DFT results

Calculations on Al₄AsGa₄P₇ (#156) (uniaxial strain ∥ [0001]: -0.5%) with PBE+D3(BJ) yield a mean electron effective mass of 0.33 electron masses.
Calculations on MnO (#166) with r2SCAN yield a mean electron effective mass of 0.34 electron masses.
With PBEsol, we obtain for MgSe₂Zn (#166) (uniaxial strain ∥ [0001]: -2%) (remark: doubtful: the gap is so narrow that the bands may be inverted) a mean electron effective mass of 0.21 electron masses.
With PBE+D3(BJ), we obtain for In4SeS3 (P3m1) a mean electron effective mass of 0.12 electron masses.
Calculations on As₅O₉Rb₃ (#157) (in the Cs₃As₅O₉ lattice) with PBE yield a mean electron effective mass of 0.68 electron masses.
With PBEsol, we obtain for MgN₂Zr (#46) a mean electron effective mass of 0.49 electron masses.
With PBE, we obtain for a two-dimensional structure of MoS₂ a mean electron effective mass of 0.47 electron masses.
With rev-vdW-DF2, we obtain for P₂Pd₃S₈ (#164) (uniaxial strain ∥ [11̄00]: +3%) a mean electron effective mass of 1.02 electron masses.
With LDA, we obtain for HfO₈TiZr₂ (#6) (uniaxially strained by +1% along [001], zero transverse strain) a mean electron effective mass of 1.05 electron masses.
With WC, we obtain for cotunnite (PbCl2) (Pnma) (+3.6% biaxial strain in the (010) plane) (remark: doubtful: the k-points may have missed a band edge, or a crossing of bands) a mean electron effective mass of 0.98 electron masses.
Calculations on InBAl4N6 (Cm) with PBEsol yield a mean electron effective mass of 0.33 electron masses.
With rev-vdW-DF2, we obtain for BiLi₄Nb₂O₁₂Ta (#146) (uniaxial strain ∥ [0001]: -1.5%) a mean electron effective mass of 2.27 electron masses.
With PBEsol, we obtain for Al₃GaN₄ (#156) (under biaxial strain of +3% in the (0001) plane) a mean electron effective mass of 0.25 electron masses.
Calculations on 3C-SiC (F-43m) (+2.4% uniaxial strain along [001], other dimensions held) with PBEsol yield a mean electron effective mass of 0.29 electron masses. Experimentally, unstrained SiC (zincblende, F-43m) has an electron mass of 0.31 m_e.
With PBE+D3(BJ), we obtain for MoS₂Se₆W₃ (#6) (uniaxially strained by +4.5% along [010], zero transverse strain) a mean electron effective mass of 0.55 electron masses.
Calculations on defect chalcopyrite CdGa₂Se₄ (+1.5% equibiaxial strain in (110), other strain components zero) with PBE+D3 yield a mean electron effective mass of 0.14 electron masses. Experimentally, unstrained CdGa2Se4 (I-4) has an electron mass of 0.14 m_e (single crystal, 13 K, analysis of measured exciton spectra).